{"compound": "orthorhombic LaNiH4", "space_group": "Cmcm", "system": "(010) surface plane, spin-unpolarized", "method": "r2SCAN", "work function φ [eV]": 2.97}
{"compound": "tetragonal MgAu2O4", "space_group": "I41/a", "system": "(211) surface plane", "method": "r2SCAN", "work function φ [eV]": 6.36}
{"compound": "cubic W3Mo", "space_group": "Pm-3n", "system": "(100) surface plane", "method": "r2SCAN", "work function φ [eV]": 4.55}
{"compound": "trigonal Sc4AsSe3", "space_group": "P-3m1", "system": "(10-10) surface plane", "method": "PBEsol", "work function φ [eV]": 3.63}
{"compound": "Heusler Ni2NbAl", "system": "(331) surface plane, spin-unpolarized", "method": "r2SCAN", "work function φ [eV]": 4.47}
{"compound": "rhombohedral ZrNb6", "space_group": "R-3", "system": "(32-51) surface plane", "method": "r2SCAN", "work function φ [eV]": 3.51}
{"compound": "tetragonal FeNi", "space_group": "I41/amd", "system": "(112) surface plane", "method": "r2SCAN", "work function φ [eV]": 4.96}
{"compound": "orthorhombic TiMo2C2", "space_group": "Cmcm", "system": "(023) surface plane", "method": "r2SCAN", "work function φ [eV]": 4.32}
{"compound": "hexagonal NbZn2", "space_group": "P63/mmc", "system": "(21-30) surface plane", "method": "r2SCAN", "work function φ [eV]": 4.25}
{"compound": "CoNiGa8", "space_group": "P4/mmm", "system": "(110) surface, no spin", "method": "r2SCAN", "work function φ [eV]": 4.31}
{"compound": "monoclinic Fe2CoNi", "space_group": "P2/m", "system": "(11-2) surface plane", "method": "r2SCAN", "work function φ [eV]": 4.79}
{"compound": "RbFe3Te3", "space_group": "P21/m", "system": "(100) surface", "method": "r2SCAN", "work function φ [eV]": 3.87}
{"compound": "monoclinic Y4ZrIr2", "space_group": "C2/c", "system": "(510) surface plane", "method": "r2SCAN", "work function φ [eV]": 3.41}
{"compound": "cubic RuRhAl2", "space_group": "Fm-3m", "system": "(210) surface plane", "method": "PBEsol", "work function φ [eV]": 4.41}
{"compound": "BaCaAg4", "space_group": "P6/mmm", "system": "(10-12) surface", "method": "r2SCAN", "work function φ [eV]": 2.97}
{"compound": "trigonal CuPd2Ir3O6", "space_group": "P-3m1", "system": "(01-11) surface plane", "method": "r2SCAN", "work function φ [eV]": 4.95}
{"compound": "tetragonal CsIn2Sb2", "space_group": "I4/mmm", "system": "(105) surface plane", "method": "r2SCAN+rVV10", "work function φ [eV]": 3.29}
{"compound": "tetragonal Na4Pt2O", "space_group": "I4/mmm", "system": "(101) surface plane", "method": "r2SCAN", "work function φ [eV]": 2.46}
{"compound": "Y6N5", "space_group": "C2/m", "system": "(10-1) surface", "method": "r2SCAN", "work function φ [eV]": 2.23}
{"compound": "orthorhombic Y3Ta3OsIr4PtSb6", "space_group": "Pmm2", "system": "(010) surface plane", "method": "r2SCAN", "work function φ [eV]": 3.59}
{"compound": "tetragonal Pt5HgZn4", "space_group": "P4/m", "system": "(100) surface plane", "method": "r2SCAN", "work function φ [eV]": 4.54}
{"compound": "Sc3Ru4Sn", "space_group": "P4/mmm", "system": "(113) surface", "method": "r2SCAN", "work function φ [eV]": 4.07}
{"compound": "orthorhombic SrIrO3", "space_group": "Cmcm", "system": "(010) surface plane", "method": "r2SCAN", "work function φ [eV]": 1.66, "experiment": "SrIrO3 (orthorhombic perovskite, Pnma): work function = 5.3 eV (film, XPS secondary electron cut-off)"}
{"compound": "tetragonal YCoN", "space_group": "P42/mmc", "system": "(100) surface plane", "method": "r2SCAN", "work function φ [eV]": 2.49}